Calculated properties

Within r2SCAN+rVV10, triclinic Fe13Ge2 (P-1, #2) is found to have a formation energy of -0.06 eV atom⁻¹. Within r2SCAN+rVV10, MnGa2 (P-1) is found to have a formation energy of -0.12 eV atom⁻¹. Ru5CuAl6 (P-3m1) was studied in DFT (r2SCAN), where its rigidity modulus equals 112 GPa and its modulus of elasticity equals 285 GPa. Within Boltzmann equation in r2SCAN, calcite-type ScBO3 (R-3c) is found to have a proportion of κ_L due to wave-like phonon tunnelling at 300 K (Boltzmann equation, r2SCAN) of 2.29 %, a ratio of maximum to minimum directional lattice thermal conductivity at 300 K from the Boltzmann transport equation with the r2SCAN functional of 1.07, a smallest principal value of the lattice thermal conductivity tensor at 300 K from the Boltzmann transport equation with r²SCAN of 17.13 W/m·K, a mean relative phonon linewidth at 300 K (r2SCAN) of 1.1 % and an average lattice thermal conductivity at 300 K from the Boltzmann transport equation with r2SCAN of 17.94 W/m·K. Experimentally, it has a thermal conductivity of 23 W/(m K) (along c, 300 K, absolute steady-state longitudinal heat flow).